S6SnTiV, isolated sheet by r2SCAN+rVV10 -> calculated band gap 0.00 eV
trigonal Mo3S4Se4W (P3m1), +1.2% biaxial strain in the (0001) plane by GFN1-xTB (tight binding) (remark: doubtful: it relaxed to a cell whose proportions differ from the given one's by over 8%) -> elastic strain energy 2.943 meV/atom, average of the two in-plane principal stresses (tension taken as positive) 2.087 GPa
trigonal Ga3InSe4 (P3m1), on the lattice of InGa3S4 by PBE+D3(BJ) -> mean nearest-neighbour distance 2.458 Å, mean bond length between the Se site and its 3 nearest neighbours 2.467 Å
SSeW, isolated sheet, -1% biaxial strain in its plane by DFT (PBE) -> elastic strain energy 3.353 meV/atom, mean normal membrane stress (tension positive) -1.659 N/m
BeTi (Pm-3m) by DFT (PBE) -> cell volume per atom 12.6 Å^3/atom
PdNi2 (Immm) by MACE-MPA-0 (machine-learned potential) -> cell volume per atom 12.5 Å^3/atom
monoclinic AlInN4Sc2 (P2/m), -3% biaxial strain in the (010) plane, other dimensions held by DFT (PBE) -> mean nearest-neighbour distance 2.130 Å, shortest N–neighbor distance in the first coordination shell 2.068 Å, distance from N to its farthest first-shell neighbor 2.260 Å
MoSeTe, sheet by hybrid DFT (HSE06) (remark: doubtful) -> EA 4.14 eV
21R-SiC (R3m), +0.8% biaxial strain in the (0001) plane by DFT (PBEsol) -> lattice parameter a 3.105 Å, c lattice constant 52.81 Å, density 3.170 g/cm^3, mean nearest-neighbour distance 1.892 Å, shortest C–neighbor distance in the first coordination shell 1.891 Å, distance from C to its farthest first-shell neighbor 1.899 Å [expt.: unstrained SiC (21R, R3m): a = 3.08, c = 52.89 Å; unstrained SiC (phase not stated): density = 3160 kg/m³ (293 K, high purity)]
trigonal GeO8SiW2 (P3m1) by DFT (PBEsol) -> lattice parameter a 5.466 Å, c lattice constant 10.18 Å, density 3.759 g/cm^3, mean nearest-neighbour distance 1.737 Å
cubic CsPbBr3 (Pm-3m) by DFT (PBEsol) -> lattice parameter a 5.866 Å, density 4.770 g/cm^3, mean nearest-neighbour distance 3.176 Å, minimum Pb–neighbor distance d_min 2.933 Å [expt.: a = 5.87 Å (diffraction); CsPbBr3 (orthorhombic, Pnma): density = 4.86 g/cm³]
tetragonal Cs2I6InNa (P4/mmm), at 1 GPa by DFT (PBEsol) -> relative volume change -6.015 %